Computed values

1. monoclinic ordered Ga0.75Al0.25As0.75Sb0.25 (Cm), uniaxial strain ∥ [001]: -0.8%: r²SCAN hole mass (harmonic mean over directions) 0.144 m_e, energy relative to the unstrained cell 0.584 meV/atom, uniaxial stress, positive in tension -0.902 GPa
2. TlSe-type thallium monosulfide: r²SCAN volume 27 Å³/atom; vs measured: volume 25.76 Å³/atom (diffraction)
3. InCuH2O2 (C2), at 12 GPa: GGA-PBEsol volume 9 Å³/atom
4. orthorhombic SnIn3Cu2Au2 (Pmm2): PET-OMat-S (machine-learned potential) (remark: without LO-TO splitting) highest zone-center phonon frequency 162 cm-1
5. trigonal ordered In0.5Ga0.5Sb (P3m1), +5.4% [1-100]/[0001] shear strain: GGA-PBEsol mean distance to the nearest neighbour 2.709 Å, shortest distance from Ga to its first shell of neighbours 2.663 Å, longest distance from Ga to its first shell of neighbours 2.716 Å
6. rhombohedral CoRuSi4 (R-3m), under 7.5 GPa pressure: GGA-PBEsol volume 13 Å³/atom
7. tetragonal Co6MoTi (P4/mmm): SevenNet-0 (machine-learned potential) shear modulus (Hill average) 54.06 GPa, Young's modulus (Hill average) 148.3 GPa, elastic constant C11 298.1 GPa, elastic constant C12 118.0 GPa, elastic constant C13 169.9 GPa, elastic constant C33 228.5 GPa
8. tetragonal AlTiBi2O6 (P4/mmm), under 9 GPa pressure: MACE-MPA-0 (machine-learned potential) volume 11 Å³/atom